compound & symmetry & case & method & remark & result & lab value \\
\hline
Mg$_4$S$_2$SeTe & No. 74 & S-site P (site 1 of 2), on 1 of 8 sublattice sites & PBEsol+D3(BJ) & doubtful & total magnetization of the cell 0.000 Bohr magnetons; largest atomic spin magnetic moment 0.000 Bohr magnetons & - \\
Ge$_3$Si$_3$N$_8$ & No. 166 & - & PBE & - & mean high-frequency relative permittivity 6.144; directionally averaged long-wavelength refractive index 2.479 & - \\
RhCuAl$_4$ & No. 97 & - & PBE & doubtful & average DOS within approximately ±0.2 eV of the Fermi level 0.361 states/eV per atom & - \\
GaAl$_3$P$_2$Sb$_2$ & No. 115 & neutral vacant Ga site, 32-atom simulation cell & revTPSS & - & calculated widest gap in the density of states around E$_F$ 0.360 eV; calculated ε(lowest unoccupied) − ε(highest occupied) 0.000 eV & - \\
LiSrAl$_2$InP$_4$ & No. 111 & - & PBE & doubtful: it includes the strain energy of another functional's geometry & formation energy from the elements -0.5 eV per atom & - \\
tellurium & - & thin (10$\bar{1}$1)-oriented layer, t ≈ 10 Å, outermost Te atoms replaced with Se & PBE & - & electron affinity χ 4.7 eV & - \\
Mo$_4$Re(1 0 0) surface & No. 12 & 19.1 Å thick layer & PBEsol & - & specific surface energy 3.3 J/m^2 & - \\
antiferrodistortive europium titanate & - & - & LDA & - & unit cell dimension a 5.368 Å; length of lattice vector c 7.779 Å; crystal density 7.342 g/cm³; nearest-neighbor distance averaged over all atoms 2.044 Å; average distance from Eu to its 8 nearest neighbors 2.572 Å & a = 5.512, c = 7.816 Å (tetragonal perovskite, 100 K, synchrotron powder XRD); EuTiO3 (perovskite type, Pm-3m): density = 6.952 g/cm³ (X-ray cell volume) \\
L12 Pt$_3$Zn & No. 221 & - & PBEsol & - & unit cell dimension a 3.875 Å & a = 3.89 Å (L1_2, stable below about 800 C) \\
PtTe2 & P-3m1 & - & PBEsol & - & unit cell dimension a 4.044 Å; length of lattice vector c 5.147 Å & a = 4.01, c = 5.201 Å (CdI2 type) \\
CoNiAg$_2$Cu$_4$ & No. 129 & - & PBEsol & - & calculated band gap E$_g$ 0.0 eV & - \\
InAlAs$_2$(10$\bar{1}$0) surface & No. 164 & 10.0 Å thick layer & PBEsol+D3(BJ) & - & electron work function 5.1 eV & - \\